Simulation summary

formula & space group & case & theory & remark & result & expt. \\
\hline
Rh2Co3Ni & C2/m & +1% uniaxial strain along [001] & HSE12s & - & volume per atom 13 Å^3/atom & - \\
rhombohedral FeZn$_{5}$ & R32 & - & DFT (r2SCAN) & not the ground state & D(E) averaged from about 0.2 eV below to about 0.2 eV above E$_{F}$ 0.386 states/eV per atom; spin polarisation of the electronic states near the Fermi level -43.79 %; largest single-site spin moment (m$_{max}$) 2.740 μB & - \\
trigonal TaPt$_{2}$SSe$_{5}$ & P3m1 & ε$_{biax}$ = +1.6% in the (0001) plane & SCAN & - & D(E) averaged from about 0.2 eV below to about 0.2 eV above E$_{F}$ 0.263 states/eV per atom & - \\
rhombohedral CrIr$_{3}$ & R$\bar{3}$m & - & MACE-MPA-0 (machine-learned potential) & - & Γ-point frequency of the computational cell's topmost phonon branch 215.3 1/cm & - \\
tetragonal ordered Fe$_{3}$Sn$_{0.5}$Ge$_{0.5}$ & P4/mmm & - & DFT (PBEsol) & - & softest optical mode frequency at q = 0 (negative if unstable) 115.5 1/cm & - \\
tetragonal MgTiRu$_{2}$ & P4/mmm & - & PET-OMat-S (machine-learned potential) & - & softest optical mode frequency at q = 0 (negative if unstable) 133.7 1/cm & - \\
hcp Au & P63/mmc & -0.5% uniaxial strain along [11-20] & DFT (LDA) & without LO-TO splitting & maximum zone-center phonon frequency (no LO-TO splitting) 162 1/cm & - \\
rhombohedral MgGeN$_{2}$ & R3m & ε$_{biax}$ = +3% in the (10$\bar{1}$0) plane & mBJ & - & calculated band gap 1.0 eV & MgGeN2 (Pna21): band gap 4.28 eV (film, optical transmittance) \\
cubic MgNbRuIr & F$\bar{4}$3m & - & DFT (LDA) & - & volume per atom 15 Å^3/atom & - \\
monoclinic BiTeS$_{2}$ & C2 & - & r²SCAN+D3(BJ) & - & softest optical mode frequency at q = 0 (negative if unstable) 31.70 1/cm & - \\
tetragonal Sr$_{2}$TiGaN & P4/mmm & - & PBEsol+DMFT & - & maximum dynamically screened moment of a d shell in the paramagnetic state 1.054 μB; highest instantaneous on-site magnetic moment of the d electrons 1.671 μB; mass enhancement m*/m 3.295 & - \\
orthorhombic Li$_{3}$Cl$_{2}$At & Imm2 & ε$_{biax}$ = -1.2% in the (001) plane & DFT (r2SCAN) & without LO-TO splitting & maximum zone-center phonon frequency (no LO-TO splitting) 381 1/cm & - \\
RbBrF2 & P63/mmc & +2% biaxial strain in the (0001) plane & hybrid DFT (HSE06) & - & cell length a 4.684 Å; lattice parameter c 12.01 Å; crystal density 2.961 g/cm3; mean NN distance 2.194 Å; smallest first-neighbour distance of bromine 1.958 Å; longest Br–neighbour distance in the first coordination sphere 1.958 Å & - \\
monoclinic Ta$_{2}$O$_{5}$ & C2/m & - & rVV10 & - & crystal density 7.349 g/cm3; mean NN distance 1.931 Å; cell length a 13.18 Å; length of lattice vector b 3.873 Å; lattice parameter c 3.911 Å; lattice parameter β (conventional cell) 90.27 degrees & Ta2O5 (rhombic): density 8.2 g/cm³ \\
tetragonal CaRhSi & P4/nmm & - & SevenNet-0 (machine-learned potential) & - & Hill shear modulus 31.03 GPa; VRH Young's modulus 79.78 GPa; elastic constant C$_{11}$ 134.4 GPa; elastic constant C$_{12}$ 63.43 GPa; elastic constant C$_{13}$ 38.64 GPa; elastic constant C$_{33}$ 62.86 GPa & - \\
triclinic K$_{3}$ZnF$_{6}$ & P$\bar{1}$ & - & DFT (PBEsol) & - & volume per atom 16 Å^3/atom & - \\
TiSnS4 & I-4 & - & PET-MAD-S 1.6+D3(BJ) (machine-learned potential) & - & volume per atom 26 Å^3/atom & - \\
monoclinic Sc$_{2}$InAl$_{3}$N$_{6}$ & Pm & - & evGW0@r²SCAN & - & calculated band gap 3.0 eV & - \\
Pd4Pt2Ge3 & Amm2 & - & DFT (PBEsol) & - & formation enthalpy -0.5 eV/atom & - \\
Pt2AgZn & P4/mmm & - & r²SCAN+D3(BJ)-ATM & - & D(E) averaged from about 0.2 eV below to about 0.2 eV above E$_{F}$ 0.304 states/eV per atom & - \\
cubic perovskite SrFeO$_{3}$ & - & +4.5% axial strain in the [001] direction & MACE-MPA-0 (machine-learned potential) & - & volume per atom 12 Å^3/atom & - \\
orthorhombic TaNbSi & Fmmm & - & hybrid DFT (HSE06) & - & D(E) averaged from about 0.2 eV below to about 0.2 eV above E$_{F}$ 0.423 states/eV per atom; Hill shear modulus 109.9 GPa; VRH Young's modulus 282.7 GPa; Poisson's ratio (Voigt–Reuss–Hill average) 0.286; longitudinal sound speed in the polycrystalline material 5.942 km/s; transverse acoustic velocity v$_{T}$ in polycrystalline form 3.250 km/s & - \\
triclinic AuPSeS & P1 & - & r²SCAN+D3(BJ) & - & calculated band gap 0.2 eV & - \\
trigonal ordered ZnS$_{0.25}$Se$_{0.75}$ & P3m1 & ε$_{biax}$ = -0.5% in the (0001) plane & DFT (r2SCAN) & without LO-TO splitting & maximum zone-center phonon frequency (no LO-TO splitting) 317 1/cm & - \\